DFT results

PBEsol, Reuss's bound at 300 K gives B2 CdTb a Reuss-averaged bulk modulus at 300 K (PBEsol) of 60.5 GPa. GGA-PBEsol gives SrTl4 (I4/m) an enthalpy of formation of -0.23 eV/atom. r²SCAN gives Ce2N2Te (P-3m1, trigonal) a volume per atom of 20.4 Å³/atom. GGA-PBEsol predicts that NaSb2V (P-6m2, hexagonal) has a crystal density of 5.67 g/cc and a DOS at the Fermi level of 0.62 per eV per atom. HSE gives Cl3GeK (R3c, rhombohedral) a theoretical smallest direct band-gap energy E_g,dir of 4.17 eV. r²SCAN gives AgMo2O8Sc (P-3m1, trigonal) an ε_elec from r2SCAN of 3.72. r²SCAN+rVV10 predicts that Li2P2Th (P-3m1, trigonal) has a static dielectric constant of 19.9. r²SCAN gives LaPPdSi2 (I4mm, tetragonal) a crystal density of 6.08 g/cc, an E_coh of 4.90 eV/atom and a DOS at the Fermi level of 0.243 per eV per atom. r²SCAN+D4 predicts that β-TeO2 (Pbca) has a theoretical VBM–CBM gap of 2.62 eV. Experimentally, it has an optical gap of 3.7 eV (optical absorption). r²SCAN+rVV10 predicts that BrF2Rb (R-3m, rhombohedral) has a crystal density of 4.22 g/cc and an E_coh of 2.92 eV/atom. r²SCAN predicts that BeLi2Si (P63mc, hexagonal) has a net magnetic moment μ of 0.00 μ_B/atom. HSE predicts that F6PbRa2 (Imm2, orthorhombic) has a theoretical smallest direct band-gap energy E_g,dir of 6.72 eV, a theoretical SOC-corrected band gap of 5.95 eV, a crystal density of 6.95 g/cc and an energy relative to the most stable decomposition products of 10 meV atom⁻¹. r²SCAN gives NaO4ScTl4 (I-4, tetragonal) a volume per atom of 21.2 Å³/atom. r²SCAN, for the best-conducting or the mean polarisation gives AlCuGa (P4/nmm, tetragonal) a ħω_p of the lowest plasmon (most conductive polarisation or polarisation average) of 15.20 eV. r²SCAN predicts that GaNbO6Pb2 (R32, rhombohedral) (no spin) has an enthalpy of formation of -2.04 eV/atom. r²SCAN gives Li5Cu2Si2 (P-3m1) a net magnetic moment μ of 0.00 μ_B/atom.